1. KBr2Cl [P4/mmm], gap: HSE06, wavelength: 589, thickness: 500: r2SCAN+rVV10 with independent particles and HSE06's gap, at long wavelengths long-wavelength refractive index (IPA) 1.87, static birefringence Δn (IPA) 0.949
2. BaCu2 [P6/mmm]: r2SCAN, for the best-conducting or the mean polarisation lowest plasmon energy (best-conducting or mean polarization) 6.60 eV
3. B2 AlNi [No. 221]: r2SCAN phonon-limited resistivity at room temperature along the most conductive direction (r2SCAN) 5.48 μΩ·cm, resistivity anisotropy ρ_max/ρ_min (r2SCAN) 1, phonon contribution to the resistivity at 77 K (Ziman formula, r2SCAN meta-GGA) 0.76 μΩ·cm, temperature coefficient of resistivity (TCR) due to electron-phonon scattering at room temperature, calculated with r2SCAN 0.37 % per K, Drude relaxation time at room temperature (r2SCAN) 16.8 fs, r2SCAN plasma frequency 7.30 eV
4. Sn₂Ac₂RaGeO₁₀ [No. 123]: HSE06 calculated energy gap 3.53 eV
5. Pd₂HfLi [No. 225]: r2SCAN magnetization M 0.00 μB/atom
6. Rh3Te4 [C2/m]: r2SCAN ΔEf -0.43 eV atom⁻¹
7. CoLaGe₂ [No. 63]: phonons alone in PBEsol, at 300 K electron λ_mfp(300 K) 5.5 nm
8. Ga₅GeP₃S [No. 20]: r2SCAN ΔEf -0.46 eV atom⁻¹
9. Ta₂CP [No. 194]: r2SCAN ΔEf -0.83 eV atom⁻¹
10. SnMgLa₂O₆ [No. 148]: r2SCAN conduction-band density of states effective mass 1.59 m_e, smallest principal value of the conduction-band effective mass tensor 1.55 m_e, largest principal value of the conduction-band effective mass tensor 1.87 m_e, interband spacing to the next-higher band at the electron band edge 0.06 eV, DOS effective mass md* for holes 8.11 m_e, minimum eigenvalue of the hole effective-mass tensor 1.41 m_e
11. Pb₄TlTbNa₂ [No. 123]: a learned potential, Reuss's bound at 300 K, on a structure that the potential relaxed and DFT didn't MLIP-predicted bulk modulus (Reuss average) at room temperature 36.6 GPa
12. CaTaO3(OH) [Pc]: r2SCAN average volume per atom 11.4 Å³/atom
13. AgCsO [No. 63]: r2SCAN+rVV10 modulus of rigidity (G) 5.6 GPa, E-modulus 15.7 GPa
14. BaTeO₃ [No. 33]: r2SCAN average volume per atom 18.6 Å³/atom; vs experiment: BaTeO3 (P21/m): volume = 18.76 Å³/atom (diffraction)
15. NiAs-type FeN [P63/mmc]: r2SCAN, from the Fermi surface mean plasma energy ħω_p 2.41 eV
16. 2H-WSe2 [P63/mmc]: r2SCAN, averaged at 300 K avg. mh* 0.93 m_e; vs experiment: WSe2 (1H monolayer, P63/mmc): hole mass = 0.4 m_e (monolayer, doped, scanning SET compressibility)